Calculated properties

SnSiO4 (P2_1, No. 4) / DFT-PBEsol / volume: 14.7 Å³ per atom
K2NaAsCl6 (Fm-3m, No. 225) / r2SCAN+D3(BJ) / electron effective mass: 0.55 m_e
L21 Co2MnSi / MACE-MPA-0 (machine-learned potential) / E_form: -0.45 eV/atom; vs measured: formation enthalpy = -169.6 kJ/mol, or -0.4394 eV/atom (powder, 298 K, high-temperature direct synthesis calorimetry)
WMoSe3Te (P3m1, No. 156), (0001) plane strained biaxially by -0.8% / HSE06@PBE / calculated band gap: 1.22 eV
ScPb2NbO6 (Amm2), +2% biaxial strain in the (001) plane, other dimensions held / DFT-PBEsol / calculated band gap: 2.77 eV; vs measured: unstrained ScPb2NbO6 (alloy, Pm-3m): band gap = 3.2 eV (optical absorption edge)
lanthanum orthoniobate (P2_1/c, No. 14) / DFT-PBE / volume: 14.4 Å³ per atom; vs measured: LaNbO4 (C2/c): volume = 13.95 Å³/atom (diffraction)
Ta3NbC4 (Pm-3m, No. 221) / revPBE / calculated band gap: 0.00 eV
delta-tantalum(III) nitride (Fm-3m, No. 225) / SevenNet-l3i5 (machine-learned potential) / volume: 10.8 Å³ per atom; vs measured: TaN (P6/mmm): volume = 11.31 Å³/atom (diffraction)
LuIn3O6 (Cm) / MACE-MPA-0 (machine-learned potential) / E_form: -2.19 eV/atom
BaPbHfZrO6 (Pmmm) / PBE0@PBE / calculated band gap: 5.68 eV
Mn2NiAuSb2 (R3m, No. 160) / WC / density of electronic states g(E) within roughly 0.2 eV on either side of the Fermi level: 0.291 states/eV per atom / spin polarization around the Fermi energy: 22.93 % / largest on-site spin moment: 3.904 μ_B
Al4TeSeS2 (Fmm2) / DFT-PBE / E_form: -0.47 eV/atom
SnSb (P6/mmm) / SCAN / volume: 27.8 Å³ per atom; vs measured: SnSb (Fm-3m): volume = 28.79 Å³/atom (diffraction)
KLiBi2O6 (R3, No. 146), in the KLiNb2O6 lattice / DFT-PBEsol / electron effective mass: 0.63 m_e
Ba3B2As4 (P2_12_12_1, No. 19), under 8 GPa pressure / PET-OMat-S (machine-learned potential) / volume: 25.9 Å³ per atom
Mg3ZnO4 (P4/mmm, No. 123) / DFT-r2SCAN / calculated Eg^dir: 4.390 eV
Pb3HfZr2O9 (P3m1, No. 156) / DFT (LDA) / electron effective mass: 0.35 m_e
Ba3SrTa2O9 (P-3m1, No. 164), (0001) plane strained biaxially by -1.5% / HSE06@PBE / calculated Eg^dir: 5.350 eV
KHgSb (P6_3mc, No. 186) / PET-OMAD-S (machine-learned potential) / E_form: -0.29 eV/atom
HfZr3O8 (P-4m2, No. 115), +1.6% equibiaxial strain in (001), other strain components zero / GW (G0W0 from PBE) / calculated Eg^dir: 5.487 eV
MgCdZn2O4 (P3m1, No. 156), P3m1 ordering, 10% unlike pairs / DFT-r2SCAN (remark: doubtful: it includes the strain energy of another functional's geometry) / energy measured from that of the P3m1 ordering with an unlike-pair fraction of 20%: -0.077 meV per atom
TaNb2V2N5 (R3m, No. 160), under 2 GPa pressure / DFT-PBE / volumetric strain: -0.641 %
molybdenum mononitride (I4/mmm, No. 139) / optB88-vdW / volume: 11.8 Å³ per atom; vs measured: MoN (P63mc): volume = 10.01 Å³/atom (diffraction)
Hf2Zr2Si3Ge (Pm), +1.2% biaxial strain in the (001) plane / DFT-PBEsol / calculated band gap: 0.00 eV